Computed values

BEEF-vdW predicts that La$_{5}$Ge$_{3}$ (P6$_{3}$/mcm) has a formation energy of -0.69 eV/atom.

vdW-DF2 gives AgCs$_{2}$SbCl$_{6}$ double perovskite (Fm$\bar{3}$m) a volume of 33.3 Å³/atom. Measurements on AgCs2SbCl6 (Fm-3m) find a volume of 30.32 Å³/atom (213 K, diffraction).

r2SCAN+rVV10 predicts that LuCd$_{4}$O$_{10}$B$_{3}$ (Cm) has a formation energy of -2.28 eV/atom.

SCAN gives CuV2S4 (Fd-3m) a spin moment of Cu of 0.12 μB and a spin moment of V of 1.46 μB.